Calculations on Ta₂N (I4₁/amd) with PBEsol yield an atomic volume of 13.0 Å^3/atom.
Calculations on berlinite AlPO4 (P3121) (-2% biaxial strain in the (0001) plane) with PET-MAD-S 1.6+D3(BJ) (machine-learned potential) yield an atomic volume of 12.2 Å^3/atom. In the lab, unstrained AlPO4 (P3121) shows a volume of 12.89 Å³/atom (diffraction).
With PBEsol, we obtain for W3CrO12 (P4) an atomic volume of 13.1 Å^3/atom.
With PBE, we obtain for Ag (Fm-3m) an atomic volume of 17.9 Å^3/atom. In experiments on it, the volume is 17.06 Å³/atom (diffraction).
Calculations on SnO2 (P3221) with PBE+U yield an atomic volume of 17.8 Å^3/atom. As measured, SnO2 (P42/mnm) has a volume of 11.91 Å³/atom (diffraction).
With PBEsol, we obtain for MnMoN2 (P-6m2) (at 12 GPa) an atomic volume of 8.7 Å^3/atom.
Calculations on fcc Fe (Fm3̄m) with r2SCAN (remark: not the ground state; doubtful) yield an atomic volume of 12.1 Å^3/atom. In experiments on Fe (Fm-3m), the volume is 11.58 Å³/atom (diffraction).
Calculations on Al2PAs (P3m1) with MACE-MPA-0+D3(BJ) (machine-learned potential) yield an atomic volume of 21.4 Å^3/atom.